According to LDA, W3Al8 (C2/m) has a volume of 14.5 Å³ per atom.
According to HSE06, the (001) facet of Ti6Ru5Ir (Immm) (12.9 Å slab) has a density of states within about 0.2 eV of the Fermi level of 0.417 states/eV per atom.
According to r2SCAN, Ge substituting for In (10-fold site) in BaRh2In9 (P6/mmm) (1 in 18) has a substitution energy of 0.76 eV.
At the rMS-RPBEl level, the (10-10) facet of BaMgAu (P-62m) (14.0 Å slab) (remark: doubtful: it includes the strain energy of another functional's geometry) shows a surface energy of 0.52 J/m².
At the rVV10 level, a nanosheet of Cu2CrSe4 (I-42m) (3-layer-thick film) shows an electron affinity of 4.94 eV.
According to r²SCAN+rVV10, FeNi6Ge (P4/mmm) has a density of states within about 0.4 eV of the Fermi level of 0.573 states/eV per atom, a spin polarisation near the Fermi level of -46.35 % and a largest spin moment on one atom of 3.265 μB.
At the PBEsol level, an In_Sn center in Sc4RuRh2Sn (R-3m) (site fraction 1/4) shows a density of states within about 0.4 eV of the Fermi level of 0.508 states/eV per atom.
At the r2SCAN level, Ga13CN (R3m) shows a shear modulus (Hill average) of 44.87 GPa, a Young's modulus (Hill average) of 112.7 GPa, a Poisson's ratio (Hill average) of 0.255, a longitudinal speed of sound in a polycrystal of 5.035 km/s, a transverse speed of sound in a polycrystal of 2.886 km/s and an elastic Debye temperature of 356.7 K.
At the r2SCAN level, NbVRu2 (P4/mmm) shows a lattice constant a of 2.929 Å and a lattice constant c of 6.800 Å.
According to PBEsol, the (100) facet of Ag2SiSe3 (Cmc21) (12.0 Å slab) has a calculated band gap of 1.19 eV.
At the HSE06 level, Ti8AlS9 (Cc) (middle pair) (remark: doubtful: it includes the strain energy of another functional's geometry) shows an interaction energy of the pair (negative for attraction) of 0.122 eV.
According to PBEsol, a nanosheet of VSe5 (remark: doubtful) has a density of states within about 0.4 eV of the Fermi level of 0.305 states/eV per atom.
At the r2SCAN level, the (0001) facet of La3Co3Sb (P63/m) (8.5 Å slab) (remark: doubtful) shows a work function of 2.66 eV.
According to BEEF-vdW, the (110) facet of AuSb (Fm-3m) (10.0 Å slab) has a surface energy of 0.61 J/m².
At the LDA level, an As_Si center (next to 4 Si, 7 Ti and 1 V) in Ti7VSi8 (Pmmm) (site fraction 1/16) shows a density of states within about 0.4 eV of the Fermi level of 0.666 states/eV per atom.
At the HSE06 level, a V_Si⁰ center in Ba2Ir2SnSi (P4mm) (24-atom host supercell) shows a density of states within about 0.4 eV of the Fermi level of 0.516 states/eV per atom.
According to PET-OMat-S (machine-learned potential), Co3NiCu2 (P-6m2) has an energy of formation of 0.05 eV per atom.
At the r2SCAN level, a vanadium-on-titanium substitution (site 2 of 2) in CaTi3Bi4 (Fmmm) (site fraction 1/12) shows a density of states within about 0.4 eV of the Fermi level of 0.442 states/eV per atom.
According to PBEsol, Ga5NP4 (Imm2) has a volume of 18.1 Å³ per atom.
At the HSE06 level, a (100)-oriented film of Pd8CuIn2 (thickness ≈ 13 Å, indices referred to the ordered cell, Ag substituted for the outermost In) (remark: doubtful) shows a work function of 4.53 eV.
At the HSE12s level, the (110) facet of SrCaSi (F-43m) (7.8 Å slab) shows a calculated smallest direct gap of 0.428 eV.
At the HSE06 level, CdHg3Se2Te2 (R3m) shows a calculated gap between filled and empty levels of 0.000 eV.
At the MS-B86bl level, Sr2Ca2MgAg (P-1) shows a calculated band gap of 0.00 eV.
At the rVV10 level, a sheet of AuTlBr4 (C2/m) (4 layers) shows an ionization potential of 6.79 eV.
At the PBEsol level, a S_Se center (3-fold site) in γ-Sr2GeSe4 (site fraction 1/16) shows a calculated widest gap near the Fermi level of 1.678 eV and a calculated gap between filled and empty levels of 1.678 eV. In the lab, undoped Sr2GeSe4 (Ama2) shows a band gap of 2.0 eV (optical).
According to PBEsol, ScNbFeGe2 (C2/m) (remark: doubtful: the average over energy may be far from the value at the Fermi level itself, and can even change the other way) has a density of states within about 0.4 eV of the Fermi level of 0.726 states/eV per atom.
According to PBEsol, a neutral Zn vacancy in ZrPd6Zn (P4/mmm) (32-atom cell, from the pure elements) has a defect formation energy of 2.73 eV.
According to r2SCAN, SrScAu2Zn2 (C2/m) has a volume of 21.5 Å³ per atom.
According to r2SCAN, a Ru_Rh⁰ center (site 1 of 2) in RuRh3 (I4/mmm) (32-atom host supercell) has a mean outward shift of the defect site's first shell of neighbours of -0.011 Å and a largest shift of a host atom of 0.011 Å.
According to BLYP, a neutral Ge vacancy (next to 2 Hf, 3 Pd and 4 Sc) in Sc2HfPd3Ge3 (Amm2) (36-atom cell, from the pure elements) (remark: doubtful: it includes the strain energy of another functional's geometry) has a defect formation energy of 1.91 eV.
At the MS-PBEl level, an O_C center (site 2 of 4) in Hf5Ti2C7 (P-1) (site fraction 1/14) (remark: doubtful: it includes the strain energy of another functional's geometry) shows a substitution energy of -4.11 eV.
At the PBEsol level, an As_Ge center in L12 Ni3Ge (doped with 12.5% arsenic) (remark: doubtful: the average over energy may be far from the value at the Fermi level itself, and can even change the other way) shows a density of states within about 0.4 eV of the Fermi level of 0.634 states/eV per atom.